First-principles data

Crystal	Space group	Functional	Result	expt.
C14H4I6N4	P-1	rVV10	lowest q = 0 optical phonon frequency ν_opt (minus sign if imaginary) 23.33 cm^-1	-
γ-GaSe	R3m	SevenNet-l3i5+D3(BJ) (machine-learned potential)	average volume per atom 24.5 Å^3/atom	GaSe (P63/mmc): volume = 24.13 Å³/atom (diffraction)